DFT results

Calculations on the Hf-Cu-In compound HfCu2In (Fm-3m) with DFT-r2SCAN yield an a of 6.349 Å, a theoretical density of 10.91 g/cm3, an average distance from each atom to its closest neighbor of 2.749 Å and a minimum nearest-neighbour distance of 2.749 Å. In the lab, it shows a = 6.351 Å (single crystal, single-crystal X-ray diffraction).

With DFT-PBEsol, we obtain for a (11-20)-oriented surface of Pt-Ni-Cu-Al compound Pt2NiCuAl6 (P3m1) (6.2 Å film) an electron work function of 4.74 eV.

With DFT (LDA), we obtain for WB2 (tungsten diboride) (R-3m) a D(E) averaged from about 0.4 eV below to about 0.4 eV above E_F of 0.278 states/eV per atom.

With HSEsol, we obtain for magnesium lanthanum ruthenium germanide (MgLaRu2Ge2) (P4mm) a D(E) averaged from about 0.4 eV below to about 0.4 eV above E_F of 0.311 states/eV per atom.

With PET-MAD-S 1.6 (machine-learned potential), we obtain for a 2D sheet of Li2HfCl6 (lithium hexachlorohafnate) (R-3) (1 layer) (remark: doubtful: it includes the strain energy of another functional's geometry) an E_form of -2.12 eV/atom.

With PET-MAD-S 1.6 (machine-learned potential), we obtain for the Sr-Mg-Cu-Sn compound SrMg2Cu2Sn2 (R-3m) (remark: without LO-TO splitting) a highest-frequency Γ mode without LO–TO splitting of 275 cm⁻¹.

With DFT-r2SCAN, we obtain for a neutral O interstitial in chromium titanium tungsten nitride (CrTiWN3) (P3m1) (24-atom cell, from the pure elements) (remark: doubtful: the cells may be in different spin or electronic states, so their differences needn't come from the stated change) an E_form of 1.34 eV.

With LDA+U, we obtain for CuSiO3 (copper(II) metasilicate) (Pmma) (remark: not the ground state) a highest spin moment of any atom of 0.702 μ_B.

Calculations on a (110)-oriented surface of Sc-Ir-Co-Ga compound ScIrCoGa (F-43m) (6.4 Å film) with DFT-HSE06 (remark: doubtful: the cells may be in different spin or electronic states, so their differences needn't come from the stated change) yield an electron work function of 3.92 eV.

Calculations on a neutral Zr self-interstitial in zirconium titanium nitride (ZrTi2N) (Cmmm) (36-atom cell, from the pure elements) with DFT-HSE06 (remark: doubtful: it includes the strain energy of another functional's geometry) yield an E_form of 5.85 eV.

Calculations on a neutral Sb vacancy (site 3 of 3) in As2In8P3Sb3 (Cm) (48-atom cell) with DFT-PBEsol (remark: doubtful) yield a net magnetic moment of the simulation cell (spin only) of 0.096 μ_B and a highest spin moment of any atom of 0.011 μ_B.

With HSE03, we obtain for magnesium zirconium arsenide (MgZr2As2) (P4/mbm) a D(E) averaged from about 0.2 eV below to about 0.2 eV above E_F of 0.256 states/eV per atom.

Calculations on Ag2BGaS4 (I-4) with DFT-HSE06 yield a computed bandgap of 2.79 eV.

Calculations on a (010)-oriented surface of tantalum rhodium germanide (TaRhGe) (Pnma) (7.7 Å film) with rev-vdW-DF2 yield an electron work function of 4.88 eV.

Calculations on the Pd-Cu compound Pd3Cu5 (Cmmm) with DFT-r2SCAN yield a D(E) averaged from about 0.4 eV below to about 0.4 eV above E_F of 0.448 states/eV per atom.

With r2SCAN+rVV10, we obtain for a neutral Ti vacancy (site 1 of 2) in Ti3Al (trititanium aluminide) (I4/mmm) (36-atom cell, Ti-rich) an E_form of 2.67 eV.